First-principles data

Q: What does HSE06@PBE give for SnSiSe4 [C2] (+1% biaxial strain in the (001) plane, other dimensions held)?
A: The calculated smallest direct gap is 1.783 eV.

Q: What does HSE06 give for Ge2Si [Imm2] (pressure: 2 GPa)?
A: The calculated smallest direct gap is 1.718 eV.

Q: What does PBE give for ordered Al0.25In0.5Ga0.25N [Cm] (+1.5% [010]/[100] shear strain)?
A: The calculated smallest direct gap is 0.709 eV.

Task: estimate the HSE06@PBE result for AlBN2 [Amm2] (pressure: 2 GPa).
Answer: calculated smallest direct gap 4.325 eV

Q: What does r2SCAN+D3(BJ) give for wurtzite InSb [P63mc]?
A: The calculated smallest direct gap is 0.158 eV.
Experimentally, InSb (sphalerite, F-43m) has a band gap of 0.17 eV (300 K, direct).

Task: estimate the PBE0 result for ordered Sn0.25Ge0.75Te [C2/m] (remark: doubtful: the k-points may have missed a band edge, or a crossing of bands).
Answer: calculated smallest direct gap 0.511 eV

Task: estimate the HSE06@PBE result for PbGePBr [Pmn21] (biaxial ε∥ = +2%, (010) plane).
Answer: calculated smallest direct gap 1.409 eV

Q: What does optB88-vdW give for Li2W2O7 (lithium ditungstate) [P-1] (biaxial ε∥ = +1%, (001) plane)?
A: The calculated smallest direct gap is 3.632 eV.
Measurements on unstrained Li2W2O7 (P-1) find a band gap of 4.03 eV (powder, UV-Vis diffuse reflectance).